[r²SCAN+D3(BJ)] ZrP2O6F2 [#164], +2% biaxial strain in the (0001) plane (remark: without LO-TO splitting): top zone-centre optical mode = 1129 cm^-1
[rSCAN] Cu2BaP2 [#139]: calculated VBM–CBM gap = 0.00 eV
[HSE] In4GaAs5 [I-4]: calculated minimum direct band gap = 0.525 eV; vs experimental value: In0.8Ga0.2As (alloy, zinc blende, F-43m): band gap = 0.52 eV (film, 300 K, photoluminescence)
[r²SCAN] ZnCo2V [#139]: V/N = 11.5 Å3/atom
[GGA-PBEsol] AgTi4 [#139]: lowest optical-branch frequency at the BZ center (negative for an imaginary mode) = 97.58 cm^-1, ρph(300 K) in the ab plane = 83.50 μΩ·cm, phonon-limited resistivity along the c axis at 300 K = 92.77 μΩ·cm, e-ph coupling constant = 1.051, electronic mean free path at T = 300 K = 1.882 nm
[PET-OMat-S (machine-learned potential)] AlCuAg2 [#10]: lowest optical-branch frequency at the BZ center (negative for an imaginary mode) = 30.30 cm^-1
[optB88-vdW] RhV2Si2 [#127], on the lattice of Ti2RhSi2: mean density of states in a window of roughly ±0.2 eV centred on EF = 0.676 states/eV per atom, spin polarisation near the Fermi level = 34.39 %, maximum atom-resolved spin moment = 0.719 Bohr magnetons
[HSE06+D3(BJ)] Sn3S3Se2Te [#146]: V/N = 24.1 Å3/atom
[r²SCAN] MoNb2TiN4 [#25]: e-ph coupling constant = 0.183, electronic mean free path at T = 300 K = 11.98 nm
[SCAN] Sr2AlNbO6 [I4/m] (remark: doubtful): V/N = 11.8 Å3/atom
[HSE] MoB [I41/amd], +0.75% shear strain between [110] and [001]: mean density of states in a window of roughly ±0.2 eV centred on EF = 0.260 states/eV per atom, strain energy per atom = 0.427 meV/atom, τ = 1.810 GPa
[HSE12s+SOC] SrAgZnAl2 [Imm2]: mean density of states in a window of roughly ±0.2 eV centred on EF = 0.414 states/eV per atom
[SOGGA] ordered Sc0.5Al0.5N [#129], at 1.5 GPa: V/N = 9.8 Å3/atom
[r²SCAN] AuPd [#51]: length of lattice vector a = 4.714 angstrom, unit cell dimension b = 2.847 angstrom, cell parameter along the c axis = 4.852 angstrom, mass per unit volume = 15.47 g/cc, average nearest-neighbour interatomic distance = 2.799 angstrom
[PET-OMAD-S+D3(BJ) (machine-learned potential)] GaZn3InSe6 [#160]: lowest optical-branch frequency at the BZ center (negative for an imaginary mode) = 21.25 cm^-1
[DFT-LDA] PbSn3Ca2Te6 [#5] (remark: doubtful): electron effective mass m* = 0.12 m0
[MACE-MPA-0 (machine-learned potential)] Cu2AgNi2Pd [#65]: V/N = 15.8 Å3/atom
[HSE] IrRu2Si3 [#123]: E_f = -0.66 eV atom⁻¹
[r²SCAN+D3(BJ)] RhNaRb2Br6 [#164]: hole eff. mass (directional harmonic avg.) = 3.068 m0
[MS2] ordered Na0.5K0.5H [#160]: calculated VBM–CBM gap = 3.37 eV
[GGA-PBEsol] CrYF6 [#225], on the lattice of YTiF6 (remark: without LO-TO splitting): top zone-centre optical mode = 591 cm^-1
[AM05] blue gold (In2Au), -0.8% uniaxial strain along [111] (remark: without LO-TO splitting): top zone-centre optical mode = 134 cm^-1
[r²SCAN+SOC] MgRbAsBr3Cl3 [#1]: V/N = 32.3 Å3/atom
[r²SCAN-L] ThSi2-type YSi2 [#141], +1.5% biaxial strain in the (001) plane: V/N = 19.2 Å3/atom; vs experimental value: unstrained YSi2 (P6/mmm): volume = 17.53 Å³/atom (diffraction)
[HISS+SOC] SrLiSb [#129]: elastic Debye temperature θD = 267.8 K
[r²SCAN] Zn2MgO3 [#119], +1% biaxial strain in the (001) plane: V/N = 11.9 Å3/atom
[DFT-LDA] ordered CdSnAsP0.5Sb0.5 [#5]: max. Γ phonon freq. (computed cell) = 315.8 cm^-1
[r²SCAN+D4] Al2GaAs2Sb [#44]: V/N = 24.6 Å3/atom
[vdW-DF-C09] InLiSeTe [#160]: electron effective mass m* = 0.12 m0
[GGA-PBEsol] RbClF6 [#166], on the lattice of RbBrF6 (remark: without LO-TO splitting): top zone-centre optical mode = 590 cm^-1
[GGA-PBEsol] PbN3Cl [#11], +0.8% uniaxial strain along [001]: lowest optical-branch frequency at the BZ center (negative for an imaginary mode) = 33.39 cm^-1, mean electronic dielectric constant ε∞ = 5.471, long-wavelength refractive index n∞ averaged over polarisation directions = 2.339
[r²SCAN] ordered In0.6Al0.4Sb0.2As0.8 [#160] (remark: without LO-TO splitting): top zone-centre optical mode = 361 cm^-1